Simulation summary

crystal & space group & system & method & result & experimental value \\
\hline
SnPbSi3Ge5 & Cm & - & LDA & formation energy from the elements 0.10 eV per atom & - \\
Al$_2$NP(11$\bar{2}$0) slab & P3m1, No. 156 & 5.2 Å slab & PBEsol & γ$_{surf}$ 0.80 J/m² & - \\
GeSi$_4$ & C2/m, No. 12 & Ge-site Ga (GaGe), 1 out of 6 & PBE & substitution energy 0.53 eV & - \\
MgO$_3$Zn$_2$ & P3m1, No. 156 & O-site F (FO) (next to 3 Mg and 1 Zn), 1 out of 12 & mBJ & calculated widest band gap in the vicinity of the Fermi level 2.516 eV; calculated ε(lowest unoccupied) − ε(highest occupied) 0.000 eV & MgO3Zn2 (alloy, P63mc): band gap = 3.99 eV (film, optical transmission) \\
S$_4$SeZn$_5$ & R3m, No. 160 & - & PBE & calculated widest band gap in the vicinity of the Fermi level 1.465 eV; calculated ε(lowest unoccupied) − ε(highest occupied) 1.465 eV & - \\
AgAu(010) slab & Pmmn, No. 59 & 6.1 Å slab & revPBE & work function φ 4.47 eV & - \\
N$_8$Nb$_5$Ta$_3$ & Pm, No. 6 & Nb-site Bi (BiNb) (site 1 of 5), 1 out of 10 & r2SCAN & substitution energy 6.92 eV & - \\
CdMg$_4$O$_6$Zn & Pm, No. 6 & - & vdW-DF & formation energy from the elements -2.41 eV per atom & - \\